First-principles data

Q: What does PBEsol give for gold diantimonide (space group Pa-3, No. 205)?
A: The logarithmic mean energy of the phonons that couple, with spin-orbit coupling is 7.5 meV, the London penetration depth without defects, with spin-orbit coupling is 51 nm, the coherence length without defects, with spin-orbit coupling is 2303 nm and the product of λ and the phonons' mean square energy, with spin-orbit coupling is 46 meV².

Q: What does r²SCAN give for TiCuAl2 (space group P4/mmm, No. 123)?
A: The resistivity at 300 K of a square wire 8 nm wide in r2SCAN is 16.9 μΩ cm.

Q: What does r²SCAN give for the (20-1) facet of Th4B2C4O (space group C2/m, No. 12)?
A: The work function is 3.17 eV.

Task: estimate the r²SCAN result for KY(TeO3)2 (space group Pnma, No. 62).
Answer: bulk modulus 30 GPa

Q: What does r²SCAN give for ZnIn2SnO6 (space group R3) (temperature: 300, carriers: holes, doping: 19)?
A: The ratio of the best axis's peak power factor with holes at 300 K by AMSET to the worst axis's at that doping is 1.1, the peak figure of merit with holes at 300 K for an assumed lattice is 0.17, the holes' deformation potential is 1.1 eV, the electronic permittivity, as AMSET was given it is 4.4 and the static permittivity, as AMSET was given it is 13.3.

Q: What does r2SCAN+rVV10 give for the (010) facet of Ag2HgGeS4 (space group Pc, No. 7)?
A: The ionization energy is 5.94 eV.

Task: estimate the r2SCAN+U+rVV10, without spin-orbit coupling, averaged at 300 K, over all directions result for barium fluorotitanate (space group R-3m, No. 166).
Answer: mean hole mass 3.21 mₑ

Q: What does r2SCAN with the gap of HSE06, with independent particles give for K2GeAs2 (space group Ibam)?
A: The highest principal refractive index at 1310 nm is 2.86.

Q: What does r²SCAN give for Sc2ZrN3 (space group P-3m1)?
A: The bulk modulus is 229 GPa.

Q: What does r²SCAN give for Ti2VC3 (space group Immm, No. 71)?
A: The energy of formation is -0.81 eV/atom.

Task: estimate the PBEsol result for B2 caesium auride (compare: structure).
Answer: volume in PBEsol 36.02 Å³ per atom and formation energy in PBEsol -0.172 eV per atom
In experiments on it, the volume is 38.60 Å³/atom (293 K, diffraction).

Q: What does the bands' velocities (r2SCAN, with PBEsol's spin-orbit correction) give for Hf4MoN4 (space group I4/m, No. 87)?
A: The plasma energy in r2SCAN, with any correction for spin-orbit coupling is 2.91 eV.